Calculations on Sr2ZrRuO6 (space group P4/mmm) (at 4 GPa) with PBE yield an a of 4.046 Å, a cell parameter along the c axis of 8.074 Å, a theoretical density of 5.822 g cm⁻³, a ⟨d_NN⟩ of 2.160 Å, a shortest Zr–neighbor distance in the first coordination shell of 2.023 Å and a d_max from Zr to its first coordination shell of 2.074 Å.

Calculations on FeSi-type ruthenium monosilicide (space group P213) with LDA yield an a of 4.672 Å, a theoretical density of 8.410 g cm⁻³ and a ⟨d_NN⟩ of 2.371 Å. Experimentally, it has a = 4.703 Å (FeSi type) and a density of 8.25 g/cm³ (FeSi type).

With PBE, we obtain for NiPd (space group P-3m1) (-2.25% uniaxial strain along [1-100]) an a of 2.656 Å, a cell parameter along the c axis of 8.560 Å, a theoretical density of 10.31 g cm⁻³, a ⟨d_NN⟩ of 2.534 Å, a shortest Pd–neighbor distance in the first coordination shell of 2.636 Å and a d_max from Pd to its first coordination shell of 2.870 Å.

With PBE, we obtain for Al4P2AsSb (space group P-42m) (-3.6% uniaxial strain along [110]) an a of 5.639 Å, a cell parameter along the c axis of 5.839 Å, a theoretical density of 3.280 g cm⁻³, a ⟨d_NN⟩ of 2.436 Å, a shortest Al–neighbor distance in the first coordination shell of 2.397 Å and a d_max from Al to its first coordination shell of 2.602 Å.

Calculations on tin monocarbide (SnC) (space group P63mc) (at 12 GPa) with PBEsol yield an a of 3.469 Å, a cell parameter along the c axis of 11.34 Å, a theoretical density of 7.346 g cm⁻³, a ⟨d_NN⟩ of 2.124 Å, a shortest C–neighbor distance in the first coordination shell of 2.123 Å and a d_max from C to its first coordination shell of 2.130 Å.

Calculations on Sm4Cr5Fe3 (space group P63/mmc) with PBE yield an a of 5.513 Å and a cell parameter along the c axis of 16.06 Å.

Calculations on TaNbN2 (space group Pmm2) with PBE yield an a of 2.891 Å, a unit cell dimension b of 2.957 Å, a cell parameter along the c axis of 5.120 Å, a theoretical density of 11.45 g cm⁻³ and a ⟨d_NN⟩ of 2.228 Å.

With r2SCAN, we obtain for sillimanite (Al2SiO5) an a of 7.670 Å, a unit cell dimension b of 5.768 Å, a cell parameter along the c axis of 7.497 Å, a theoretical density of 3.245 g cm⁻³, a ⟨d_NN⟩ of 1.677 Å and a shortest Al–neighbor distance in the first coordination shell of 1.710 Å. Experimentally, it has a = 7.49 Å (sillimanite, approximate, on the paper's own axes) and a density of 3.25 g/cm³ (fibrolite (sillimanite)).

With PBEsol, we obtain for ScNiO3 (space group P4mm) an a of 3.571 Å, a cell parameter along the c axis of 4.080 Å, a theoretical density of 4.839 g cm⁻³, a ⟨d_NN⟩ of 1.903 Å, a shortest O–neighbor distance in the first coordination shell of 1.818 Å and a d_max from O to its first coordination shell of 1.918 Å.

Calculations on TiTaSi2 (space group R-3m) (+1% biaxial strain in the (0001) plane) with PBE yield an a of 3.638 Å, a cell parameter along the c axis of 17.62 Å, a theoretical density of 7.028 g cm⁻³, a ⟨d_NN⟩ of 2.554 Å, a shortest Ta–neighbor distance in the first coordination shell of 2.582 Å and a d_max from Ta to its first coordination shell of 2.582 Å.

With PBE, we obtain for GeSi5N8 (space group R-3m) (at 6 GPa) an a of 5.523 Å, a cell parameter along the c axis of 13.60 Å, a theoretical density of 4.509 g cm⁻³, a ⟨d_NN⟩ of 1.814 Å, a shortest N–neighbor distance in the first coordination shell of 1.774 Å and a d_max from N to its first coordination shell of 1.953 Å.

With PBE, we obtain for TaNbRu5Co (space group Immm) (-3% uniaxial strain along [100]) an a of 5.296 Å, a unit cell dimension b of 5.456 Å, a cell parameter along the c axis of 7.864 Å, a theoretical density of 12.25 g cm⁻³, a ⟨d_NN⟩ of 2.648 Å and a shortest Ta–neighbor distance in the first coordination shell of 2.648 Å.

With PBE, we obtain for cinnabar-type mercuric telluride (remark: doubtful) an a of 4.737 Å.

Calculations on K2TiMoO6 (space group P4/mmm) (at 10 GPa) with r2SCAN yield an a of 3.848 Å, a cell parameter along the c axis of 7.751 Å, a theoretical density of 4.601 g cm⁻³, a ⟨d_NN⟩ of 2.053 Å, a shortest O–neighbor distance in the first coordination shell of 1.853 Å and a d_max from O to its first coordination shell of 2.023 Å.

With r²SCAN+rVV10, we obtain for Si7C9 (space group Pmm2) an a of 6.129 Å, a unit cell dimension b of 6.489 Å, a cell parameter along the c axis of 5.337 Å, a theoretical density of 2.384 g cm⁻³, a ⟨d_NN⟩ of 1.686 Å and a shortest C–neighbor distance in the first coordination shell of 1.508 Å.

Calculations on La3YO6 (space group R-3) (-2% biaxial strain in the (0001) plane) with PBE yield an a of 9.962 Å, a cell parameter along the c axis of 12.13 Å, a theoretical density of 5.750 g cm⁻³, a ⟨d_NN⟩ of 2.310 Å, a shortest O–neighbor distance in the first coordination shell of 2.272 Å and a d_max from O to its first coordination shell of 2.542 Å.

Calculations on HfW3C2 (space group P63/mmc) with PBEsol yield an a of 3.038 Å, a cell parameter along the c axis of 19.77 Å, a theoretical density of 15.84 g cm⁻³ and a ⟨d_NN⟩ of 2.274 Å.

Calculations on YMn6Sn6 (space group P6/mmm) (-1.2% uniaxial strain along [0001]) with PBE yield an a of 5.463 Å, a cell parameter along the c axis of 8.883 Å, a theoretical density of 8.180 g cm⁻³, a ⟨d_NN⟩ of 2.755 Å, a shortest Mn–neighbor distance in the first coordination shell of 2.712 Å and a d_max from Mn to its first coordination shell of 2.836 Å. As measured, unstrained YMn6Sn6 (P6/mmm) has a = 5.541, c = 9.023 Å (295 K, synchrotron powder diffraction).

With PBE, we obtain for CdZnSn2O6 (space group R3) (R3 order with 100% unlike pairs) an a of 5.480 Å, a cell parameter along the c axis of 14.31 Å, a theoretical density of 6.841 g cm⁻³ and a ⟨d_NN⟩ of 2.089 Å.

Calculations on LiNbO3-type magnesium metasilicate (-1.5% uniaxial strain along [0001]) with PBE yield an a of 4.890 Å, a cell parameter along the c axis of 12.38 Å, a theoretical density of 3.901 g cm⁻³, a ⟨d_NN⟩ of 1.820 Å, a shortest Mg–neighbor distance in the first coordination shell of 2.014 Å and a d_max from Mg to its first coordination shell of 2.149 Å. In the lab, unstrained MgSiO3 (enstatite, Pbca) shows a density of 3.2 g/cm³ (298 K).

Calculations on yttrium orthoniobate (YNbO4) (space group I-4m2) (at 8 GPa) with PBEsol yield an a of 3.953 Å, a cell parameter along the c axis of 10.66 Å, a theoretical density of 4.900 g cm⁻³, a ⟨d_NN⟩ of 1.984 Å, a shortest Y–neighbor distance in the first coordination shell of 2.106 Å and a d_max from Y to its first coordination shell of 2.106 Å. In the lab, YNbO4 (C2/c) at ambient pressure shows a density of 5.52 g/cm³.

Calculations on CoNi3Si4 (space group R3) (-0.5% biaxial strain in the (0001) plane) with PBEsol yield an a of 6.260 Å, a cell parameter along the c axis of 7.686 Å, a theoretical density of 6.633 g cm⁻³, a ⟨d_NN⟩ of 2.326 Å, a shortest Ni–neighbor distance in the first coordination shell of 2.332 Å and a d_max from Ni to its first coordination shell of 2.744 Å.

With PBEsol, we obtain for Fe2AsBr (space group P-6m2) (at 5 GPa) an a of 3.583 Å, a cell parameter along the c axis of 5.558 Å, a theoretical density of 7.161 g cm⁻³, a ⟨d_NN⟩ of 2.381 Å, a shortest Br–neighbor distance in the first coordination shell of 2.645 Å and a d_max from Br to its first coordination shell of 2.645 Å.

With PBE+U, we obtain for K2CuMnF6 (space group P4mm) an a of 4.189 Å and a cell parameter along the c axis of 8.277 Å.

Calculations on CV2 (space group P-3m1) (+0.75% biaxial strain in the (0001) plane) with PBEsol yield an a of 2.881 Å, a cell parameter along the c axis of 4.463 Å, a theoretical density of 5.895 g cm⁻³, a ⟨d_NN⟩ of 2.010 Å, a shortest C–neighbor distance in the first coordination shell of 2.010 Å and a d_max from C to its first coordination shell of 2.010 Å. As measured, unstrained CV2 (Mo2C type, P-3m1) has a density of 5.75 g/cm³ (x-ray). As measured, unstrained CV2 (Mo2C type, pseudohexagonal, P-3m1) has a = 2.906, c = 4.597 Å.

Calculations on orthorhombic perovskite barium titanium oxide (+1.2% biaxial strain in the (001) plane) with PBEsol yield an a of 4.008 Å, a unit cell dimension b of 5.752 Å, a cell parameter along the c axis of 5.674 Å, a theoretical density of 5.919 g cm⁻³, a ⟨d_NN⟩ of 2.071 Å and a shortest O–neighbor distance in the first coordination shell of 1.863 Å. Experimentally, BaTiO3 (Amm2) has a = 3.99, b = 5.669, c = 5.682 Å (diffraction, on the paper's own axes). Experimentally, unstrained BaTiO3 (P4mm) has a density of 6.02 g/cm³ (300 K).

Calculations on PtPdSi2 (space group Pmn21) (+0.5% uniaxial strain along [100]) with PBEsol yield an a of 3.577 Å, a unit cell dimension b of 5.535 Å, a cell parameter along the c axis of 5.954 Å, a theoretical density of 10.08 g cm⁻³, a ⟨d_NN⟩ of 2.422 Å and a shortest Pt–neighbor distance in the first coordination shell of 2.431 Å.

Calculations on marcasite-type ruthenium diarsenide (+0.5% uniaxial strain along [010]) with PBEsol yield an a of 5.422 Å, a unit cell dimension b of 6.201 Å, a cell parameter along the c axis of 2.966 Å, a theoretical density of 8.355 g cm⁻³, a ⟨d_NN⟩ of 2.442 Å and a shortest Ru–neighbor distance in the first coordination shell of 2.442 Å. Experiment gives RuAs2 (Pnnm) a = 5.428, b = 6.183, c = 2.969 Å (diffraction, on the paper's own axes). Experiment gives unstrained RuAs2 (loellingite, Pnnm) a density of 8.364 g/cm³ (298 K).

Calculations on ZrN (space group P63/mmc) (-0.5% uniaxial strain along [0001]) with r2SCAN yield an a of 3.190 Å, a cell parameter along the c axis of 5.461 Å, a theoretical density of 7.263 g cm⁻³, a ⟨d_NN⟩ of 2.292 Å, a shortest N–neighbor distance in the first coordination shell of 2.292 Å and a d_max from N to its first coordination shell of 2.292 Å. When unstrained ZrN (rocksalt, Fm-3m) is measured, the density is 7.3 g/cm³ (X-ray density).

Calculations on H2TaNbS6 (space group R3) with PBE+D3(BJ) yield an a of 5.774 Å, a cell parameter along the c axis of 16.68 Å, a theoretical density of 4.842 g cm⁻³ and a ⟨d_NN⟩ of 1.965 Å.

Calculations on arsenic(III) selenide (As2Se3) (space group C2/m) with PBE+D3(BJ) yield an a of 13.24 Å, a unit cell dimension b of 3.750 Å, a cell parameter along the c axis of 9.275 Å, a theoretical density of 5.611 g cm⁻³, a ⟨d_NN⟩ of 2.538 Å and a conventional unit-cell parameter β of 96.04 °. Measurements on it find a = 13.37, b = 3.73, c = 9.31 Å (powder, diffraction, on the paper's own axes). Measurements on As2Se3 (amorphous) find a density of 4.56 g/cm³.

Calculations on TaNb2Mo3Co7 (space group R3m) with PBEsol yield an a of 4.744 Å, a cell parameter along the c axis of 25.43 Å, a theoretical density of 10.72 g cm⁻³ and a ⟨d_NN⟩ of 2.467 Å.